Ga2AlInPAs3 in Pm, 1 + 1 superlattice by PBEsol → electron effective mass 0.05 m_e
ordered MgSi0.5Ge0.5O3 in Amm2, 2:2 superlattice by mBJ → electron effective mass 0.47 m_e
Pd3Ta in Pmmn by MACE-MPA-0 (machine-learned potential) → formation energy -0.5 eV/atom [observed: Pd3Ta (I4/mmm): formation enthalpy -144.4 kJ/mol (direct synthesis calorimetry at 1473 K)]
Co3Nb4Pt3Ru2 in R-3m, 2:2 superlattice by PBEsol → formation energy -0.1 eV/atom
Al2IrPt in P-3m1, 3:3 superlattice by LDA → density of states within about 0.4 eV of the Fermi level 0.319 states/eV per atom
ordered BaLaCuSe1.5S1.5 in P-1, 2:2 superlattice by PBEsol → volume 27 Å³/atom
Ir4Co3Ni3 in Pmmn, 2 + 2 superlattice by r2SCAN (remark: doubtful) → magnetic moment 0.9 μB/atom
AlBGa2P3Sb in P3m1, 2:2 superlattice by HSE06 → computed band gap 0.0 eV